1. (11-20) rhombohedral MnNiF6 surface in No. 148, 9.9 Å film: PBEsol ionization potential (IP) 7.98 eV
2. (100) monoclinic LaHfNbN3 surface in No. 11, 16.7 Å film: vdW-DF-cx electronic density of states near the Fermi level (within about 0.2 eV) 0.391 states/eV per atom
3. triclinic RbBr2Cl in No. 2, I(Cl) center, 1 in 6: AM05 (remark: doubtful: it includes the strain energy of another functional's geometry) substitution energy E_sub 0.49 eV
4. tetragonal MgHfZrZn in No. 99, Ta(Hf) center, 1 in 8: optB88-vdW (remark: doubtful: it includes the strain energy of another functional's geometry) substitution energy E_sub 0.58 eV
5. trigonal Cs2MgFeH6 in No. 164: HSE06 calculated VBM–CBM gap 3.56 eV
6. tetragonal ZrAu in No. 123: rSCAN electronic density of states near the Fermi level (within about 0.2 eV) 1.071 states/eV per atom, avg. Fermi velocity vF 5.212 10⁵ m/s
7. monoclinic SnGe2Si4 in No. 5, B(Si) center (site 2 of 8), 1 in 16: MACE-MPA-0 (machine-learned potential) substitution energy E_sub 0.96 eV
8. (100) monoclinic ScBiS3 surface in No. 11, 18.3 Å film: HSE06 average nearest-neighbor distance ⟨dNN⟩ 2.553 angstrom, film thickness (nucleus to nucleus) 18.12 angstrom, shortest interatomic distance 2.378 angstrom
9. (010) monoclinic Co2AgCu2Al5 surface in No. 8, 8.0 Å film: HSE06 (remark: doubtful: it includes the strain energy of another functional's geometry) surface energy σ 1.58 J/m²
10. rhombohedral cesium iodate in No. 160, under -1.6% of biaxial strain in the (0001) plane: PBEsol lattice parameter along the a axis 6.409 angstrom, c lattice constant 8.064 angstrom [lab value: unstrained CsIO3 (R3m): a = 6.605 Å]
11. (100) tetragonal LaRuFeSi2 surface in No. 119, 6.2 Å film: vdW-DF-cx vacuum work function 4.02 eV
12. triclinic Zn6SiGe2O12 in No. 1: HSE06 (remark: doubtful: it includes the strain energy of another functional's geometry) ΔEf -1.84 eV/atom